Calculated properties

SOGGA predicts that Sc2In2AlN5 in R-3m, #166 has a theoretical lowest direct bandgap of 1.877 eV.
HSEsol+SOC gives TiSnPtS6 in R3, #146 a theoretical lowest direct bandgap of 1.746 eV.
B3LYP predicts that GaAl3N4 in P-43m, #215 has a theoretical lowest direct bandgap of 5.302 eV. As measured, GaAl3N4 (alloy, P63mc) has a band gap of 5.2 eV (film, doped, 295 K, photoluminescence).
HISS+SOC predicts that BiScSeTe2 in R-3m (remark: doubtful: the gap is so narrow that the bands may be crossed or inverted) has a theoretical lowest direct bandgap of 0.042 eV.
SOGGA11 predicts that dipotassium ditelluride in Pbam, #55 ((001) plane strained biaxially by -1.6%) has a theoretical lowest direct bandgap of 1.091 eV.
QSGW predicts that LiSrAs in P-6m2, #187 (keeping the LiSrP lattice) has a theoretical lowest direct bandgap of 2.076 eV.
HSE06 predicts that PbSnSSe in P2/m, #10 (+1.6% biaxial strain in (010), no Poisson relaxation) has a theoretical lowest direct bandgap of 0.285 eV, an E_strain of 6.207 meV per atom and a mean biaxial stress (tension positive) of 2.109 GPa.
HSE06 gives Rb2YGaBr6 in R-3, #148 a theoretical lowest direct bandgap of 4.309 eV.
HSE06 gives ScSeH in P-6m2, #187 a theoretical lowest direct bandgap of 1.498 eV, a harmonic mean of the directional hole effective masses of 0.147 m0, a Voigt–Reuss–Hill shear modulus of 78.03 GPa, a Hill Young's modulus E_H of 185.9 GPa, an elastic constant C11 of 202.5 GPa and an elastic constant C12 of 57.80 GPa.
HSE06 predicts that Zn3Se2Te in P3m1, #156 has a theoretical lowest direct bandgap of 1.452 eV and a harmonic mean of the directional hole effective masses of 0.317 m0.
HSE06 predicts that SrCu2Se2 in I4/mmm, #139 (keeping the SrCu2S2 lattice) has a theoretical lowest direct bandgap of 1.462 eV.
PBEsol+U predicts that Mg3ZnO4 in Pm-3m, #221 ((001) plane strained biaxially by +1%) has a theoretical lowest direct bandgap of 3.347 eV.